[PBEsol] tetragonal MgCu2TiS4 in I-4, tetragonal: V/N = 19.2 Å3/atom
[r²SCAN] rhombohedral BaPb2P2O8 in R3m, rhombohedral: V/N = 14.1 Å3/atom
[HSE06] baddeleyite-type TiO2 in P21/c: V/N = 9.6 Å3/atom; vs observed: volume 8.68 Å³/atom (diffraction)
[MS-PBEl] ZrPt6Ag in P4/mmm, +2.4% biaxial strain in the (001) plane: V/N = 15.9 Å3/atom
[r²SCAN] delafossite AgInO2 in R-3m, rhombohedral: V/N = 14.8 Å3/atom; vs observed: volume 14.63 Å³/atom (diffraction)
[GFN1-xTB (tight binding)] TiS in P-6m2, at 16 GPa: V/N = 13.9 Å3/atom; vs observed: TiS (R-3m) at ambient pressure: volume 14.86 Å³/atom (diffraction)
[HISS] orthorhombic SrCaIrPtSn4 in Amm2, orthorhombic, (001)-plane biaxial strain: -1%: V/N = 22.9 Å3/atom
[MACE-MPA-0 (machine-learned potential)] CuZnGaSe3 in Cm: V/N = 23.1 Å3/atom